compound	space group	system	functional	atomic volume [Å³/atom]	experiment
ordered K0.5Na0.5NbO3	No. 123	1/1 superlattice	r²SCAN	12.5	-
WPt2Co	No. 40	-	SevenNet-0 (machine-learned potential)	14.5	-
ordered CaCoSn0.5Si0.5	No. 99	1/1 superlattice	GGA-PBEsol	19.4	-
BaMgCoGa2	No. 123	-	GGA-PBEsol	21.1	-
Sc3GeS2	Immm	-	SevenNet-0 (machine-learned potential)	19.0	-
TaWRh4Ni2	No. 38	3/3 superlattice	r²SCAN	13.5	-
PtIn2	No. 225	-	GGA-PBEsol	21.6	volume = 21.37 Å³/atom (diffraction)
ordered Mg0.5Cd0.5Te	No. 12	-	r²SCAN	27.3	-
ordered Mg0.5Zn0.5S	No. 156	2/2 superlattice	r²SCAN	21.1	-
Ti3Ge	No. 223	-	GGA-PBEsol	15.5	-
Ta5V5Ru2	No. 47	1/1 superlattice	PET-MAD-S 1.6 (machine-learned potential)	15.3	-
ordered AgInSe0.5S0.5Te	No. 160	1/1 superlattice	r²SCAN	30.4	-